{"compound": "MgZnSnO4", "space_group": "Imma", "method": "r2SCANh", "calculated bandgap energy [eV]": 3.70}
{"compound": "trigonal Mg2Sn4Se5Te", "space_group": "P3m1, #156", "method": "HSE06 hybrid DFT", "remark": "doubtful", "calculated bandgap energy [eV]": 0.26}
{"compound": "hexagonal RaPdO3", "space_group": "P6_3mc, #186", "method": "r2SCAN+D3(BJ)", "mean atomic volume [Å³/atom]": 15.6}
{"compound": "K2NaLuF6", "space_group": "I4/m", "method": "SevenNet-l3i5 (machine-learned potential)", "lowest Γ-point phonon frequency excluding acoustic modes (imaginary reported as negative) [1/cm]": -44.85}
{"compound": "rhombohedral BaCuZnAl", "space_group": "R3m, #160", "method": "HSE03", "mean atomic volume [Å³/atom]": 24.7}
{"compound": "CuYIn", "space_group": "P63/mmc", "method": "GGA-PBEsol", "remark": "without LO-TO splitting", "highest-frequency Γ mode without LO–TO splitting [1/cm]": 195}
{"compound": "tetragonal Sr2AlNbO6", "space_group": "I4/m, #87", "method": "DD-r2SCANH+SOC", "calculated bandgap energy [eV]": 5.52}
{"compound": "monoclinic Al3Ga2Sb2As3", "space_group": "Cm, #8", "method": "HISS", "calculated min. direct gap [eV]": 1.932}
{"compound": "orthorhombic Sr2ZnAsBi", "space_group": "Cmc2_1, #36", "method": "r2SCAN+D3(BJ)", "calculated bandgap energy [eV]": 0.34}
{"compound": "orthorhombic Zr2MgIn", "space_group": "Cmmm, #65", "method": "GGA-PBEsol", "lowest Γ-point phonon frequency excluding acoustic modes (imaginary reported as negative) [1/cm]": 92.37, "electron-phonon coupling strength λ": 0.299, "mean free path le of conduction electrons at 300 K [nm]": 7.183}
{"compound": "tetragonal AuSiP2", "space_group": "P-4m2, #115", "method": "GGA-PBEsol", "Debye temperature from elastic wave velocities [K]": 300.0}
{"compound": "Nb3Rh", "space_group": "Pm-3n", "system": "-0.5% uniaxial strain along [110]", "method": "PET-OMat-S (machine-learned potential)", "lowest Γ-point phonon frequency excluding acoustic modes (imaginary reported as negative) [1/cm]": 116.9}
{"compound": "tetragonal ZrS", "space_group": "P4/nmm, #129", "system": "+0.8% (110) biaxial strain", "method": "PET-OMat-S (machine-learned potential)", "mean atomic volume [Å³/atom]": 18.3, "observed": "unstrained ZrS (P4/nmm): volume 19.88 Å³/atom (diffraction)"}
{"compound": "rhombohedral In5Al2As4P3", "space_group": "R3m, #160", "method": "vdW-DF2", "remark": "doubtful: it includes the strain energy of another functional's geometry", "formation energy [eV per atom]": -0.29}
{"compound": "triclinic Cu2HgBrCl2I", "space_group": "P1, #1", "system": "+0.8% (001) biaxial strain", "method": "GGA-PBEsol", "energy difference ΔE with respect to the unstrained lattice [meV atom⁻¹]": 0.236, "average in-plane normal stress (+ tensile, − compressive) [GPa]": 0.176}
{"compound": "Ba2SnGe", "space_group": "Amm2", "system": "+1.5% biaxial strain in the (001) plane", "method": "HSE06 hybrid DFT", "calculated bandgap energy [eV]": 0.00}